Simulation summary

(1 0 0) ZrO2 surface (space group P42/nmc), 9.0 Å film by DFT (PBEsol) => computed smallest direct gap 3.095 eV [measured: ZrO2 (tetragonal, P42/nmc): smallest direct gap 5.87 eV (film, nanostructure, 5 nm layers in Al2O3 nanolaminate, Al2O3 absorption subtracted, optical transmission and reflection)]
rhombohedral MoS2, two-dimensional (2D) nanosheet, 1 layer by HSE06@PBE => computed smallest direct gap 2.204 eV
(11-20) Al2PAs surface (space group R3m), 9.9 Å film by DFT (PBE) => computed smallest direct gap 1.180 eV
Ga2TeSe (space group P63mc) by DFT-LDA => computed smallest direct gap 0.311 eV [measured: GaTe0.5Se0.5 (alloy, monoclinic, C2/m): band gap 1.8 eV (nanostructure, photoluminescence)]
ZnTiO2Cl2 (space group Pmm2) by LDA+U => computed smallest direct gap 2.482 eV
zinc-blende AlP (space group F-43m) by DFT (PBEsol) => computed smallest direct gap 3.125 eV [measured: smallest direct gap 3.6 eV (cubic, 4.2 K, at Γ point)]
(11-20) KYF4 surface (space group R-3m), 6.0 Å film by PBE0 => computed smallest direct gap 8.941 eV
HfSnO4 (space group Cmmm) by HSE06@PBE => computed smallest direct gap 4.179 eV
alpha-GeS, two-dimensional (2D) nanosheet, 3 layers by HSE06@PBE => computed smallest direct gap 2.035 eV [measured: bulk GeS (Pnma): smallest direct gap 1.7 eV (single crystal, 20 K, photoreflectance)]
GeBiSbTe4 (space group R3m), sheet, 1 layer by DFT-LDA => computed smallest direct gap 0.946 eV [measured: bulk GeBiSbTe4 (trigonal, R-3m): band gap 0.2 eV]
ilmenite-type MgGeO3 (space group R-3) by DFT-LDA => computed smallest direct gap 3.917 eV [measured: MgGeO3 (Pbca): optical gap 5.68 eV (polycrystal, 295 K, diffuse reflectance)]
2H-SnS2 (space group P-3m1) by HSE06 hybrid DFT => computed smallest direct gap 2.652 eV [measured: smallest direct gap 2.88 eV (CdI2 type, single crystal, forbidden direct transitions, optical absorption)]
(1 0 0) HfTiO4 surface (space group Pmn21), 3.9 Å film by DFT (PBEsol) => computed smallest direct gap 4.295 eV
(11-20) wurtzite GaP surface (space group P63mc), 7.7 Å film by GLLB-SC => computed smallest direct gap 3.052 eV [measured: GaP (wurtzite, P63mc): band gap 2.13 eV (nanostructure, 4 K)]
(0 1 0) SnGeS2 surface (space group Cm), 7.9 Å film by DFT-LDA => computed smallest direct gap 1.173 eV
Rb2PdC2 (space group P-3m1) by r2SCAN meta-GGA => computed smallest direct gap 1.686 eV [measured: smallest direct gap 2.77 eV (powder, diffuse reflectance)]